Computed values

We ran GGA-PBEsol on KO2Sb (space group C2/c) and found that its computed bandgap is 1.9 eV.
When In5Al2Sb7 (space group I-4m2) is calculated with r2SCAN0, the computed bandgap is 1.6 eV.
When Au2Mg6Pd (space group P-3m1) is calculated with GGA-PBEsol, the computed bandgap is 0.0 eV.
In experiments on unstrained Mg2N3P (Cmc21), the optical gap is 5.0 eV (at an unstated temperature, by diffuse reflectance spectroscopy). When wurtzite-derived Mg2N3P ((100) biaxial strain, ε∥ = +2%, ε⊥ = 0) is calculated with r²SCAN, the computed bandgap is 4.0 eV.
We ran HISS on YScIn2N4 (space group P4mm) (-2% biaxial strain in the (001) plane) and found that its computed bandgap is 2.2 eV.
When NaLiCa2AsP (space group Pmm2) (1 + 1 superlattice) is calculated with B3PW91, the computed bandgap is 2.8 eV.
When ordered PbS0.25Se0.75 (space group P4/mmm) is calculated with GLLB-SC, the computed bandgap is 1.0 eV.
When Hf2OS (space group P63/mmc) (fixed Hf2CS cell) is calculated with HISS, the computed bandgap is 0.0 eV.
We ran DD-r2SCANH on Br6KV (space group C2/m) and found that its computed bandgap is 1.3 eV.
When Si4Ge3Sn (space group Cm) (-1% biaxial strain in the (001) plane) is calculated with HSE (remark: doubtful), the computed bandgap is 0.3 eV.
We ran DFT-LDA on Al2In2SSe3 (space group Cm) and found that its computed bandgap is 1.3 eV.
We ran PBEsol+D3(BJ) on AlAsSZn (space group R3m) (ε_biax = -2.4% in the (0001) plane) and found that its computed bandgap is 1.2 eV.
When CaCdH6Ru (space group Cm) is calculated with GGA-PBEsol, the computed bandgap is 2.6 eV.
When AsCu3Te4 (space group I-42m) is calculated with HISS, the computed bandgap is 0.0 eV.
We ran mTASK on BInLi2S4 (space group I-4) and found that its computed bandgap is 4.6 eV.
When B2Rh3Sc (space group P6/mmm) ([0001]–[1-100] shear strain: +4.5%) is calculated with HSE, the computed bandgap is 0.0 eV.